{"compound": "Cr3O8", "space_group": "P-1", "method": "r2SCAN+U", "enthalpy of formation [eV atom⁻¹]": -1.64}
{"compound": "NiP2", "space_group": "P21/c", "method": "PBE", "enthalpy of formation [eV atom⁻¹]": -0.41, "experimental value": "NiP2 (C2/c): formation enthalpy -40 kcal/mol (298 K)"}
{"compound": "BeAl2O4", "space_group": "Fd-3m", "method": "r2SCAN", "enthalpy of formation [eV atom⁻¹]": -3.19, "experimental value": "BeAl2O4 (Pnma): formation enthalpy -2301 kJ/mol (298 K, Kubaschewski's thermochemical tables)"}
{"compound": "NaAcO2", "space_group": "C2/c", "method": "r2SCAN", "enthalpy of formation [eV atom⁻¹]": -2.76}